We ran PET-MAD-S 1.6 (machine-learned potential) on trigonal VWSiC₃ in P3m1 and found that its frequency of the lowest Γ-point optical mode (negative values denote imaginary frequencies) is 109.2 cm-1.
We ran PBEsol on orthorhombic K₂PtI₃Br in Amm2 and found that its V/N is 38.8 Å3/atom.
We ran r²SCAN-L on BaMn2Sn2 in I4/mmm and found that its net magnetic moment μ is 0.00 μB/atom.
When LaAuO3 in Pm-3m is calculated with vdW-DF-cx, the formation enthalpy is -1.57 eV atom⁻¹.
When Ag2Al2S3Te in C2 is calculated with PET-MAD-S 1.6 (machine-learned potential), the frequency of the lowest Γ-point optical mode (negative values denote imaginary frequencies) is 27.68 cm-1.
When monoclinic C₆Cl₂N₂S₄ in P2₁/c (pressure: 2 GPa) is calculated with rVV10 (remark: without LO-TO splitting), the highest phonon wavenumber at q = 0 (without LO–TO splitting) is 1526 cm-1.
When hexagonal GaAlSe₂ in P6̄m2 (under biaxial strain of -2% in the (0001) plane) is calculated with MACE-MPA-0+D3(BJ) (machine-learned potential), the V/N is 24.0 Å3/atom.
We ran r2SCAN on orthorhombic InScN₂ in Pmc2₁ (fixed InGaN₂ cell) and found that its bulk modulus is 225 GPa.
We ran HSE06 on SrYF5 in Immm and found that its calculated lowest direct band-gap energy E_dir is 8.491 eV.
We ran revTPSS on tetragonal Ta₂CrAg in P4/mmm and found that its average DOS within approximately ±0.2 eV of the Fermi level is 0.864 states/eV per atom and its ⟨v_F⟩ is 2.901 10⁵ m/s.
We ran PBEsol on triclinic Sn₄BiAs₂ in P1 and found that its average DOS within approximately ±0.4 eV of the Fermi level is 0.298 states/eV per atom.
We ran r2SCAN on orthorhombic Ca₂PtO₄ in Cmmm and found that its V/N is 14.5 Å3/atom.
When LaNi4Ag in F-43m is calculated with PET-OMat-S (machine-learned potential), the bulk modulus is 120 GPa.
We ran TM on tetragonal Mg₃MnN₂O in P4/mmm and found that its formation enthalpy is -1.18 eV atom⁻¹.
We ran PBEsol on hexagonal LaZnGe in P6₃/mmc and found that its bulk modulus is 80 GPa.
When tetragonal Ni₂Cu₂Al₃ in I4mm (under biaxial strain of -2.4% in the (001) plane) is calculated with TM, the average DOS within approximately ±0.2 eV of the Fermi level is 0.323 states/eV per atom.
We ran vdW-DF on trigonal In₂TeSe in P3m1 and found that its V/N is 37.5 Å3/atom.
When tetragonal Ba₃AlO₄F in I4/mcm is calculated with SevenNet-l3i5 (machine-learned potential), the elastic stiffness coefficient c44 is 40.08 GPa, the Poisson's ratio (Hill) is 0.299, the longitudinal wave speed c_L in a polycrystal is 4.718 km s⁻¹, the transverse acoustic velocity v_T in polycrystalline form is 2.525 km s⁻¹ and the Debye temperature from elastic constants is 324.1 K.
When monoclinic BiTeSe₃ in P2₁/m (pressure: 1.5 GPa) is calculated with PBEsol, the V/N is 28.7 Å3/atom.
When tetragonal Pb₂Cd₂SeTe₃ in I4/mmm is calculated with HSE06 (remark: doubtful: it includes the strain energy of another functional's geometry), the formation enthalpy is -0.42 eV atom⁻¹.
When monoclinic SnS₂ in P2₁/c is calculated with HSE06+D3, the calculated band gap is 3.05 eV. Experiment gives SnS2 (CdI2 type, P-3m1) a band gap of 2.21 eV (single crystal, 300 K, indirect, allowed transitions, optical absorption).
When cubic GaSe in Fm3̄m is calculated with M06-SX, the calculated band gap is 0.00 eV. When GaSe (layered) is measured, the band gap is 2.05 eV (300 K, direct).
We ran PBEsol on Mg2BeCd3Se6 in P3m1 and found that its formation enthalpy is -0.75 eV atom⁻¹.
We ran SCAN on trigonal TaHf₂S₂Se₄ in P3m1 and found that its average DOS within approximately ±0.2 eV of the Fermi level is 0.291 states/eV per atom.
We ran r2SCAN on tetragonal Zr₄TaC₅ in I4/m and found that its bulk modulus is 252 GPa.
We ran SevenNet-0 (machine-learned potential) on hexagonal Hf₄MgN₂Se in P6̄m2 (remark: without LO-TO splitting) and found that its highest phonon wavenumber at q = 0 (without LO–TO splitting) is 394 cm-1.
When tetragonal Re₃Pt₁₂Cu in P4/mmm (shear strain of +1.5% between the [001] and [100] directions) is calculated with HSE06, the average DOS within approximately ±0.4 eV of the Fermi level is 0.844 states/eV per atom, the energy relative to the unstrained structure is 1.336 meV per atom and the shear stress is 1.915 GPa.
When monoclinic LiAgPb₂S₃ in Cm (fixed NaLiPb₂S₃ cell) is calculated with r2SCAN, the calculated lowest direct band-gap energy E_dir is 1.480 eV.
We ran r2SCAN on tetragonal Gd₃TiO in P4̄m2 (fixed Gd₃ZrO cell) (remark: doubtful) and found that its VRH shear modulus G is 34.65 GPa, its Hill-averaged Young's modulus is 87.58 GPa, its elastic stiffness coefficient c11 is 85.35 GPa, its elastic stiffness coefficient c12 is 47.78 GPa, its elastic stiffness coefficient c13 is 47.85 GPa and its elastic stiffness coefficient c33 is 99.86 GPa.
When hcp Ru is calculated with GFN1-xTB (tight binding), the V/N is 14.1 Å3/atom. When Ru (P63/mmc) is measured, the volume is 13.55 Å³/atom (diffraction).
We ran HSE06+D3(BJ) on tetragonal TaNbS in P4mm and found that its calculated band gap is 0.00 eV.
When cubic TiFe₂Ga in Fm3̄m is calculated with r²SCAN-L, the V/N is 12.2 Å3/atom. Experiment gives it a volume of 12.54 Å³/atom (diffraction).